| compound | symmetry | case | functional | remark | result | measured |
|---|---|---|---|---|---|---|
| SrCa3Ir2Ag2N2 | Pmma | - | r²SCAN+SOC | - | formation energy per atom -0.61 eV atom⁻¹ | - |
| SrIn2SnO6 | R-3 | -0.5% biaxial strain in the (0001) plane | SevenNet-l3i5 (machine-learned potential) | - | strain energy Es 0.647 meV/atom; average in-plane stress (tensile positive) -1.292 GPa | - |
| TaSbO5 | Pmc21 | - | WC | - | average electron effective mass 0.51 m_e | - |
| trigonal RhIrSrO6 | P312, No. 149 | - | TASK | - | magnetic moment per atom 0.23 μ_B/atom | - |
| cubic perovskite NiTlF3 | - | (110) biaxial strain, ε = -2% | r2SCAN meta-GGA | - | magnetic moment per atom 0.00 μ_B/atom | unstrained NiTlF3 (6H, P63/mmc): saturation moment per atom 0.084 μB (77 K) |
| A-type Y2O3 | - | - | HSE06 hybrid DFT | - | cell length a 3.644 Å; unit-cell parameter c 5.840 Å; D_calc 5.583 g/cc; average nearest-neighbor distance ⟨dNN⟩ 2.263 Å; min. O–1NN distance 2.189 Å; maximum first-shell bond length around oxygen 2.560 Å | Y2O3 (cubic, Mn2O3 type, Ia-3): density 5.01 g/cm³ (X-ray cell dimensions) |
| monoclinic CuSnBaSe3 | P21/m, No. 11 | (010) biaxial strain, ε = +1% | r2SCAN meta-GGA | - | cell length a 8.998 Å; lattice constant b 4.165 Å; unit-cell parameter c 9.165 Å; D_calc 5.592 g/cc; average nearest-neighbor distance ⟨dNN⟩ 2.726 Å; min. Se–1NN distance 2.430 Å | - |
| monoclinic CoSb3Se3S5 | Cm, No. 8 | - | rev-vdW-DF2 | - | formation energy per atom -0.25 eV atom⁻¹ | - |
| tetragonal MnCs2F4 | I4/mmm, No. 139 | - | rSCAN | doubtful: it includes the strain energy of another functional's geometry | formation energy per atom -2.98 eV atom⁻¹ | - |
| Ag2FeSiS4 | Pc | spins parallel | GAM | - | computed band gap Eg 0.00 eV | - |
| monoclinic PtTi2ZrSi4 | Pm, No. 6 | (001) biaxial strain, ε = +1.6% | r2SCAN meta-GGA | - | maximum first-shell bond length around titanium 2.810 Å; strain along the (001) plane normal -2.188 % | - |
| monoclinic Sn2HfTiS8 | P2/m, No. 10 | lattice parameters set to TiVSn2S8 values | r²SCAN+D3(BJ) | - | computed band gap Eg 0.00 eV | - |
| orthorhombic Cd3MgSe3Te | Pmm2, No. 25 | (001) biaxial strain, ε = +0.5% | r2SCAN meta-GGA | - | maximum first-shell bond length around cadmium 2.992 Å; strain along the (001) plane normal -0.386 % | - |
| tetragonal TiCaO3 | - | - | HSE06 hybrid DFT | - | volume 11.1 Å³/atom | volume 11.76 Å³/atom (298 K, diffraction) |
| Ga2B3N3P2 | I-4m2 | at 9 GPa | DFT (PBEsol) | - | volume 9.6 Å³/atom | - |
| monoclinic CdBr3 | C2, No. 5 | - | DFT (PBEsol) | - | average electron effective mass 0.79 m_e | - |
| monoclinic C6H8N8O8 | C2/m, No. 12 | P = 1.5 GPa | PET-OMAD-S+D3(BJ) (machine-learned potential) | - | volume 8.7 Å³/atom | C6H8N8O8 (C2/m) at ambient pressure: volume 9.69 Å³/atom (294 K, diffraction) |
| PdFe5B2 | Immm | - | r2SCAN meta-GGA | - | aggregate compressional wave velocity VP 6.057 km s⁻¹; aggregate shear-wave velocity VS 3.129 km s⁻¹; Debye temperature ΘD from the average sound velocity 472.1 K | - |
| Co3Bi | I4/mmm | - | r2SCAN meta-GGA | - | aggregate compressional wave velocity VP 3.762 km s⁻¹; aggregate shear-wave velocity VS 1.588 km s⁻¹; Debye temperature ΘD from the average sound velocity 220.5 K | - |
| orthorhombic AlGa4InP6 | Pmm2, No. 25 | uniaxial strain ε = +3% along [001] | HSE06 hybrid DFT | - | computed band gap Eg 2.10 eV | - |
| rhombohedral SnNbS2Se2 | R3m, No. 160 | P = 3 GPa | DFT-LDA | - | DOS near EF (about ±0.2 eV) 0.672 states/eV per atom | - |
| Sc4Si3GeO14 | R-3m | - | MACE-MPA-0 (machine-learned potential) | - | volume 9.6 Å³/atom | - |
| tetragonal UPSe | P4/nmm, No. 129 | - | HSE06 hybrid DFT | - | magnetic moment per atom 0.73 μ_B/atom | UPSe (I4/mmm): saturation moment per atom 0.3433 μB (5 K, spontaneous moment from easy-axis magnetisation) |
| monoclinic Ga4CdO7 | C2/c, No. 15 | - | r2SCAN meta-GGA | - | volume 13.4 Å³/atom | - |
| tetragonal RuNb8 | I4/mmm, No. 139 | uniaxial strain ε = +1% along [100] | r2SCAN meta-GGA | - | DOS near EF (about ±0.2 eV) 0.975 states/eV per atom; strain energy Es 0.830 meV/atom; σ_uniaxial (tensile > 0) 1.736 GPa | - |
| rhombohedral Sn4Ag2Pd | R-3m, No. 166 | - | r2SCAN meta-GGA | - | DOS near EF (about ±0.2 eV) 0.425 states/eV per atom | - |
| RuP4 | C2221 | - | HSE06 hybrid DFT | - | volume 15.3 Å³/atom | RuP4 (P-1): volume 15.44 Å³/atom (diffraction) |
| monoclinic C5H13Cl3N2Mn | P21, No. 4 | - | HSE06+D3 | - | D_calc 1.628 g/cc; average nearest-neighbor distance ⟨dNN⟩ 1.267 Å; cell length a 6.949 Å; lattice constant b 8.172 Å; unit-cell parameter c 9.746 Å; angle between the a and c axes of the conventional cell 104.6 degrees | - |
| tetragonal Ga2TlAg3S6 | I-4, No. 82 | - | DFT (PBEsol) | - | incompressibility 66 GPa | - |
| hexagonal FeGaCu2O4 | P-6m2, No. 187 | - | r2SCAN meta-GGA | - | magnetic moment per atom 0.62 μ_B/atom | - |
| ZrHg2Sb | I-4m2 | -2.4% biaxial strain in the (001) plane | r2SCAN meta-GGA | - | cell length a 4.204 Å; unit-cell parameter c 9.898 Å; D_calc 11.66 g/cc; average nearest-neighbor distance ⟨dNN⟩ 2.972 Å; min. Sb–1NN distance 2.972 Å; maximum first-shell bond length around antimony 3.247 Å | - |
| tetragonal RhCs3O4 | I4/mmm, No. 139 | - | DFT (PBEsol) | - | DOS near EF (about ±0.2 eV) 0.500 states/eV per atom; spin polarisation near the Fermi level 99.56 %; largest atomic spin magnetic moment 0.718 μ_B | - |